HfGe (Cmcm) by HSE -> average volume per atom 18.2 Å³/atom
CaLa2Ga3 (P4/mmm) by r2SCAN+SOC -> electronic density of states near the Fermi level (within about 0.2 eV) 0.680 states/eV per atom
WPd3 (I4/mmm), 2.5 GPa by EAM (force field) -> min. optical phonon freq. at Γ (imag. as negative) 118.7 cm^-1
In2Al4P3Bi3 (P3m1) by r²SCAN -> electronic density of states near the Fermi level (within about 0.4 eV) 0.122 states/eV per atom
TiAl4 (I4/mmm) by GGA-PBEsol -> average volume per atom 16.0 Å³/atom
1T-SiTe2 (P-3m1), ε_biax = +2.4% in the (0001) plane by r2SCAN+rVV10 -> εzz (z normal to the (0001) plane) -2.195 %
TaNi (P4/nmm) by HSE -> electronic density of states near the Fermi level (within about 0.2 eV) 0.406 states/eV per atom, average Fermi velocity 5.300 10⁵ m/s, G_VRH 97.03 GPa, Hill-averaged Young's modulus 255.1 GPa, C11 319.6 GPa, C12 192.1 GPa
In6N2P3As (P3m1) by WC -> average volume per atom 22.3 Å³/atom
wurtzite GaN (P63mc) by PET-OMat-S (machine-learned potential) -> average volume per atom 11.8 Å³/atom [measured: volume = 11.52 Å³/atom (diffraction)]
MoRuNi2 (Pmm2) by MACE-MPA-0 (machine-learned potential) -> formation energy from the elements 0.00 eV/atom
Mg4Mn4SnSi2Ge (I4mm) by SCAN -> net magnetization 1.17 μB/atom
Ru2IrSi3 (P4/mmm) by HSE -> formation energy from the elements -0.66 eV/atom
Pt4AgTiCu4 (Pmmm), 10 GPa by OFR2 -> electronic density of states near the Fermi level (within about 0.2 eV) 0.487 states/eV per atom
hexagonal Gd2O3, strained +2.25% in shear between [1-100] and [0001] by HSE -> largest single-site spin moment (m_max) 6.921 μ_B, strain energy 1.774 meV per atom, shear component of the stress tensor 1.781 GPa
ZrTiZn (P4/nmm) by HSE -> bulk modulus K 110 GPa
SrCd2Ge2 (I4/mmm) by r²SCAN -> average volume per atom 23.9 Å³/atom [measured: volume = 24.18 Å³/atom (diffraction)]